Computed values

Calculations on Ba₂SrSn₃O₉ in No. 164 with MACE-MPA-0 (machine-learned potential) yield a bulk modulus B of 135 GPa. With DFT (PBE), we obtain for VTaC₂ in No. 123 a bulk modulus B of 308 GPa. In the lab, VB2 (P6/mmm) shows a bulk modulus of 262 GPa (high-pressure X-ray diffraction). Calculations on AlB2-type vanadium diboride with r2SCAN meta-GGA yield a bulk modulus B of 297 GPa. Calculations on Ca₃Li₃SbPAs in No. 174 with MACE-MPA-0 (machine-learned potential) yield a bulk modulus B of 44 GPa. Experiment gives TiCo (Pm-3m) a bulk modulus of 154 GPa. With EAM (force field), we obtain for CsCl-type TiCo a bulk modulus B of 129 GPa. With PET-OMAD-S (machine-learned potential), we obtain for Cd₃HgSe₃Te in No. 156 a bulk modulus B of 48 GPa. Measurements on ZnO (4-coordinated) find a bulk modulus of 142.6 GPa. With revPBE, we obtain for B3 zinc(II) oxide a bulk modulus B of 122 GPa. With DFT (PBE), we obtain for Cs2SiF6 in Fm-3m a bulk modulus B of 16 GPa. With PET-OMat-S (machine-learned potential), we obtain for Zr₅C₂N₃ in No. 12 a bulk modulus B of 232 GPa. In the lab, NbN (hexagonal epsilon, P63/mmc) shows a bulk modulus of 373 GPa (ceramic, 300 K, ultrasonic measurements). Calculations on δ′-niobium mononitride (initial structure: NiAs type) with r2SCAN meta-GGA yield a bulk modulus B of 322 GPa. With PET-OMat-S (machine-learned potential), we obtain for KLiHfN₂ in No. 115 a bulk modulus B of 59 GPa. Calculations on Li₆O₂ClBr in No. 123 with MACE-MPA-0 (machine-learned potential) yield a bulk modulus B of 57 GPa. Calculations on Ga4PAs2Sb in P3m1 with GFN1-xTB (tight binding) yield a bulk modulus B of 59 GPa. With Stillinger-Weber (force field), we obtain for Cd₃ZnSe₄ in No. 215 a bulk modulus B of 57 GPa. Measurements on Mo (Im-3m) find a bulk modulus of 261.2 GPa. With revPBE, we obtain for Mo in Im-3m a bulk modulus B of 260 GPa. Calculations on NaLiTa₂O₆ in No. 155 with DFT (PBEsol) yield a bulk modulus B of 147 GPa.